Simulation summary

BaSrSn6 [Fm-3m]
functional: PET-MAD-S 1.6 (machine-learned potential)
lowest optical-branch frequency at the BZ center (negative for an imaginary mode): -81.89 cm⁻¹

NaFeO2 (sodium ferrite) [C2/m, No. 12]
functional: MACE-MPA-0 (machine-learned potential)
volume per atom: 11.3 Å³ per atom
measured: NaFeO2 (Pna21): volume = 13.60 Å³/atom (diffraction)

ordered Hf0.4Ti0.6N [R-3m, No. 166]
functional: MACE-MPA-0 (machine-learned potential)
volume per atom: 10.4 Å³ per atom

HfMoO5 [I4mm, No. 107], at 5 GPa
functional: GGA-PBEsol
calculated E_gap: 1.03 eV

Ba2ZrSnO6 [P4/mmm, No. 123]
functional: AM05
volume per atom: 14.4 Å³ per atom

AlSb2PTe5 [P-3m1, No. 164], P-3m1 chemical order, 33% hetero-pairs
functional: LDA
remark: doubtful: it includes the strain energy of another functional's geometry
enthalpy of formation: -0.03 eV atom⁻¹

Mo (molybdenum) [P63/mmc, No. 194]
functional: GGA-PBEsol
average DOS within approximately ±0.2 eV of the Fermi level: 1.300 states/eV per atom
average Fermi velocity: 5.182 10⁵ m/s
energy relative to the body-centred cubic (bcc) structure: 435.8 meV atom⁻¹

Bi2TiAlO6 [P4/mmm, No. 123], at 3 GPa
functional: r²SCAN
volume per atom: 11.3 Å³ per atom